crystal; space group; system; method; remark; result; measured
Ni3Si4; C2/m; -; DFT (PBEsol); -; density of states within about 0.4 eV of the Fermi level 0.320 states/eV per atom; -
HfPtNiIn; -; (110) surface slab, ≈9 Å thick, In → Cd substitution at the outermost In sites; optB88-vdW; -; calculated band gap 0.00 eV; -
Li2ReI6; P-31m; -; rVV10; not the ground state; net magnetic moment 0.33 μB/atom; -
In2Au2Sn; P-3m1; substitutional Ga impurity at the Au site (Ga_Au), on 1 of 12 sublattice sites; r2SCAN+SOC; doubtful: it includes the strain energy of another functional's geometry; substitution energy 0.47 eV; -
CsKCd2Sb2; P-3m1; -; DFT (PBEsol); -; formation energy -0.37 eV/atom; -
Y2Sc4As3Te3; P-1; -; r2SCAN+D3(BJ)-ATM+SOC; -; density of states within about 0.4 eV of the Fermi level 0.445 states/eV per atom; -
alamosite (lead metasilicate); -; neutral vacant Pb site (Va_Pb) (site 3 of 3), 60-atom simulation cell, with respect to the elemental phases; HSE06 hybrid DFT; doubtful: it includes the strain energy of another functional's geometry; formation energy 5.10 eV; -
Hf2Zr3TiFeSe2; Cm; -; r2SCAN meta-GGA; -; volume 18.6 Å³/atom; -
TaMn2Ga; P4/mmm; Ti substituting for Ta, 1 in 8; r2SCAN meta-GGA; doubtful; "lattice constant a 4.054 Å; lattice constant c 3.343 Å; mean distance from the doped site to its 14 nearest neighbours 2.793 Å; change in volume per atom 0.106 %"; -
GeBi3O7; C2221; -; SevenNet-l3i5 (machine-learned potential); -; formation energy -1.25 eV/atom; -
rhabdophane-type lanthanum phosphate; -; neutral P interstitial (P_i), 36-atom simulation cell, with respect to the elemental phases; HSE06 hybrid DFT; -; formation energy 3.50 eV; -
BaSr2Au6; -; (10-10) surface slab, ~7 Å thick ({11-20} of the parent hexagonal lattice), outermost Au replaced by Pt; DFT (PBEsol); -; work function 4.01 eV; -
Na2MgSnSe4; I-4; (100) surface, 17.2 Å film; DFT-LDA; -; electron affinity 4.41 eV; -
LaMn2SiN; Cmcm; substitutional Fe impurity at the Mn site (Fe_Mn), on 1 of 12 sublattice sites; PBEsol+DMFT; not the ground state; "largest lasting moment of a d shell in the paramagnet 1.816 μB; largest instantaneous moment of a d shell 2.613 μB"; -
NbV5IrAu; Pmm2; -; DFT (PBEsol); -; "density of states within about 0.4 eV of the Fermi level 1.083 states/eV per atom; shear modulus (Hill average) 101.4 GPa; Young's modulus (Hill average) 265.0 GPa; highest zone-centre vibration of the computed cell 330.4 cm⁻¹; energy of mixing from V6IrAu and Nb6IrAu in the Pm-3 structure 32.53 meV/atom; Poisson's ratio (Hill average) 0.307"; -
CsCl-type TiRu; -; -; DFT (PBEsol); -; volume 14.1 Å³/atom; volume 14.47 Å³/atom (diffraction)
AuAgSn2 (001) surface; P21/m; t_film = 21.1 Å; r2SCAN meta-GGA; -; work function 4.21 eV; -
CaGaI3; C2/m; -; mBJ; -; "calculated widest gap near the Fermi level 3.491 eV; calculated gap between filled and empty levels 3.491 eV"; -
Ag2ZnAsSe4; I-4; -; BEEF-vdW; -; density of states within about 0.4 eV of the Fermi level 0.318 states/eV per atom; -
Sc2Ti2MoAl3; F222; -; AM05; doubtful: the average over energy may be far from the value at the Fermi level itself, and can even change the other way; density of states within about 0.4 eV of the Fermi level 0.551 states/eV per atom; -
Cu12Al3Ge; Im-3m; -; DFT (PBEsol); -; "density of states within about 0.4 eV of the Fermi level 0.287 states/eV per atom; energy of mixing from Cu3Ge and Cu3Al in the Pm-3m structure 1.481 meV/atom"; -
Ta2MoCo8Ni; P3m1; neutral vacant Co site (Va_Co) (next to 12 Co, 3 Mo and 1 Ta), 36-atom simulation cell, with respect to the elemental phases; r2SCAN meta-GGA; -; formation energy 2.33 eV; -
Ga6P5As (10-10) surface; P31m; t_film = 11.6 Å; HSE06 hybrid DFT; -; ionization energy 5.77 eV; -
Ca2Rh4InGa3; P-4m2; neutral vacant Ga site (Va_Ga) (5-fold site), 30-atom simulation cell, with respect to the elemental phases; r2SCAN+SOC; -; formation energy 2.67 eV; -
Fe2SnBiO6; R3; substitutional Ru impurity at the Fe site (Ru_Fe) (3-fold site), on 1 of 8 sublattice sites; HSE06 hybrid DFT; not the ground state; "density of states within about 0.4 eV of the Fermi level 0.002 states/eV per atom; net spin moment of the cell 32 μB; largest spin moment on one atom 4.132 μB"; -
Hf2CuGe; P21/m; -; PET-OMat-S (machine-learned potential); -; volume 17.9 Å³/atom; -
GaAl2BN4 (100) surface; I-4; t_film = 6.3 Å; r2SCAN+D3(BJ)-ATM; doubtful: a missing or small moment may come from starting with too little spin, or none; work function 5.99 eV; -
Zn2Si; Fm-3m; -; DFT (PBEsol); -; "density of states within about 0.4 eV of the Fermi level 0.267 states/eV per atom; shear modulus (Hill average) 32.14 GPa; Young's modulus (Hill average) 85.45 GPa; elastic constant C11 116.5 GPa; elastic constant C12 66.92 GPa; elastic constant C44 38.21 GPa"; -
HfTi5Rh8In2; P2/m; -; PET-OMAD-S (machine-learned potential); doubtful: the cell and its end members may not have kept one structure; energy of mixing from Hf3Rh4In and Ti3Rh4In in the R-3m structure 4.076 meV/atom; -
LiSnBr3; P21/m; -; r2SCAN meta-GGA; -; shortest distance between two atoms 2.531 Å; -
CuTa2O6; P-1; (100) surface, 3.6 Å film; HSEsol; not the ground state; calculated band gap 3.14 eV; bulk CuTa2O6 (phase not stated): band gap 2.4 eV
alpha-silver metavanadate (001) surface; C2/c; t_film = 7.9 Å; HSE06 hybrid DFT; -; calculated smallest direct gap 3.212 eV; -